When cementite (iron carbide) (Pnma) is calculated with HSE06+D3, the ΔE$_f$ is 0.21 eV per atom. Experiment gives it a formation enthalpy of 19 kJ/mol, or 0.049 eV/atom (powder, high-temperature reaction calorimetry).